DFT results

Task: estimate the GGA-PBE result for a two-dimensional structure of Pt₂S₃Te (remark: doubtful).
Answer: valence band maximum below the vacuum level 4.99 eV

Task: estimate the GGA-PBEsol result for a Ge₃Si(112̄0) slab [P3m1] (H-passivated thin film, t = 9.9 Å).
Answer: valence band maximum below the vacuum level 4.51 eV

Q: What does vdW-DF2 give for a (111) slab of cuprite (cuprous oxide) (9.8 Å thick)?
A: The valence band maximum below the vacuum level is 5.29 eV.
Experiment gives it an ionisation energy of 5.62 eV (cuprite, simple cubic, (111) face, 300 K, photoemission with 6 eV laser light).

Task: estimate the LDA result for a two-dimensional structure of ReVSeS₃ (remark: doubtful).
Answer: valence band maximum below the vacuum level 5.45 eV

Q: What does LDA give for a two-dimensional structure of Ga₆TeSe₃S₂ [Cm] (layer count 1) (remark: doubtful)?
A: The valence band maximum below the vacuum level is 6.03 eV.

Q: What does GGA-PBEsol give for the (110) surface of zinc-blende GaSb [F-43m] (17.1 Å film)?
A: The valence band maximum below the vacuum level is 4.49 eV.
In the lab, it shows an ionisation energy of 4.76 eV (single crystal, (110) face, photoelectric threshold).

Task: estimate the r2SCAN+D3(BJ) result for a two-dimensional structure of BiSbSe₂Te [R3m] (layer count 1).
Answer: valence band maximum below the vacuum level 5.80 eV

Q: What does GGA-PBEsol give for a wurtzite SiGe(112̄0) slab [P6₃mc] (H-passivated thin film, t = 7.8 Å)?
A: The valence band maximum below the vacuum level is 4.76 eV.

Q: What does PBEsol+D3(BJ) give for the (110) surface of zinc-blende CdTe [F-43m] (11.7 Å film)?
A: The valence band maximum below the vacuum level is 5.31 eV.
As measured, it has an ionisation energy of 5.78 eV ((110) face, photothreshold).

Q: What does GGA-PBE give for a europium telluride(001) slab [Fm3̄m] (15.9 Å thick)?
A: The valence band maximum below the vacuum level is 3.68 eV.
Experimentally, EuTe (Fm-3m) has an ionisation energy of 4.6 eV (photothreshold).

Task: estimate the GGA-PBE result for a beta-germanium telluride(100) slab (12.0 Å thick) (remark: doubtful: the cells may differ in a second way, such as a distortion that only some of them made, so their differences needn't come from the stated change).
Answer: valence band maximum below the vacuum level 4.31 eV

Q: What does HSE06@PBE give for the (110) surface of GaNbO4 [C2/m] (10.8 Å film)?
A: The valence band maximum below the vacuum level is 8.40 eV.